DFT results

MS-B86bl gives CuGeF6 (P-1, no. 2) (biaxially strained by -1% in the (001) plane) a total magnetic moment per atom of 0.1 μB per atom.

mBEEF predicts that FeCo2AlC (P4/mmm) has a total magnetic moment per atom of 0.8 μB per atom.

r²SCAN predicts that epsilon-Mn4N (+0.5% axial strain in the [001] direction) has a total magnetic moment per atom of 2.8 μB per atom. Experiment gives unstrained Mn4N (Pm-3m) a saturation moment per atom of 0.24 μB (net moment per unit cell of Mn4N).

optB86b-vdW gives FePt4 (C2/m, no. 12) a total magnetic moment per atom of 0.7 μB per atom.

r²SCAN predicts that Nb2Mn (I4/mcm, no. 140) has a total magnetic moment per atom of 0.5 μB per atom.

r²SCAN predicts that Sr2K2NiO2Se2 (I4/mmm, no. 139) has a total magnetic moment per atom of 0.2 μB per atom.

PBEsol+U predicts that La2Cr2O3Te2 (I4/mmm, no. 139) (remark: not the ground state) has a total magnetic moment per atom of 0.9 μB per atom.

r²SCAN predicts that Sc4HfZrCo6 (I4/mmm, no. 139) has a total magnetic moment per atom of 0.2 μB per atom.

r²SCAN predicts that MnCo2Ge (Fm-3m, no. 225) (-0.8% axial strain in the [111] direction) has a total magnetic moment per atom of 1.3 μB per atom. When unstrained MnCo2Ge (Fm-3m) is measured, the saturation moment per atom is 1.27 μB (low temperature compared to Tc, SQUID magnetometry).

r²SCAN+rVV10 predicts that WRuCoNi (Pmmm, no. 47) (+3% (001) biaxial strain, out-of-plane dimension fixed) has a total magnetic moment per atom of 0.3 μB per atom.

MS1 gives Ti2Co3 (I4/mmm, no. 139) (at the lattice parameters of Fe2Co3) a total magnetic moment per atom of 0.5 μB per atom.

mBEEF predicts that TaCo2Al (Fm-3m) (-0.75% uniaxial strain along [110]) has a total magnetic moment per atom of 0.5 μB per atom. When unstrained TaCo2Al (Fm-3m) is measured, the saturation moment per atom is 0.375 μB.

GGA-PBEsol predicts that Mn3ZnC (Pm-3m, no. 221) (biaxially strained by +2.4% in the (110) plane) has a total magnetic moment per atom of 1.3 μB per atom. In experiments on unstrained Mn3ZnC (perovskite, Pm-3m), the saturation moment per atom is 0.6 μB.

LDA predicts that Fe2Pd3Ag (P4/mmm, no. 123) has a total magnetic moment per atom of 1.1 μB per atom.

rVV10 gives Pd3FeAg2 (P4/mmm, no. 123) a total magnetic moment per atom of 0.6 μB per atom.

AM05 predicts that CrRh5 (Cmmm, no. 65) has a total magnetic moment per atom of 0.1 μB per atom.

HSE06 predicts that Mn2BiSe (C2/m) has a total magnetic moment per atom of 2.3 μB per atom.

LDA gives Mn2AlB2 MAB phase (Cmmm) (+2% uniaxial strain along [100]) a total magnetic moment per atom of 0.1 μB per atom.

GGA-PBEsol gives Na3VH6 (R-3) a total magnetic moment per atom of 0.2 μB per atom.

r²SCAN predicts that NiIr2 (P-3m1, no. 164) (at the lattice parameters of RuIr2) has a total magnetic moment per atom of 0.3 μB per atom.

r²SCAN gives GdPdSb (F-43m) a total magnetic moment per atom of 2.3 μB per atom.

PBEsol+SOC gives CrIr3 (Pm-3m) a total magnetic moment per atom of 0.3 μB per atom.

HSE12s gives VGaF6 (R-3, no. 148) a total magnetic moment per atom of 0.2 μB per atom.

GGA-PBEsol predicts that tetragonal Fe2B (I4/mcm, no. 140) has a total magnetic moment per atom of 1.1 μB per atom. When it is measured, the saturation moment per atom is 1.27 μB (CuAl2 type).

HSE06 predicts that FeGa2Se4 (I-4, no. 82) has a total magnetic moment per atom of 0.6 μB per atom.

BLYP gives MnFeZn4 (P4/mmm, no. 123) (+1.6% axial strain in the [100] direction) a total magnetic moment per atom of 0.9 μB per atom.

optB86b-vdW predicts that Mn3Ni2 (Immm) (remark: doubtful) has a total magnetic moment per atom of 0.0 μB per atom.

BLYP gives NbVFe (Imma, no. 74) (biaxially strained by +2.4% in the (010) plane) a total magnetic moment per atom of 0.3 μB per atom.

r²SCAN+rVV10 predicts that MoCo2 (Immm, no. 71) (biaxially strained by +3% in the (001) plane) has a total magnetic moment per atom of 0.9 μB per atom.

GGA-PBEsol gives BaIrPdO6 (P312, no. 149) (biaxially strained by -1.6% in the (0001) plane) a total magnetic moment per atom of 0.3 μB per atom.

r²SCAN gives Heusler TiCo2Al (Fm-3m, no. 225) (+1% axial strain in the [110] direction) a total magnetic moment per atom of 0.2 μB per atom. In the lab, unstrained TiCo2Al (L2_1 Heusler, Fm-3m) shows a saturation moment per atom of 0.185 μB.

B3LYP predicts that RbFeF6 (R-3m) has a total magnetic moment per atom of 0.4 μB per atom.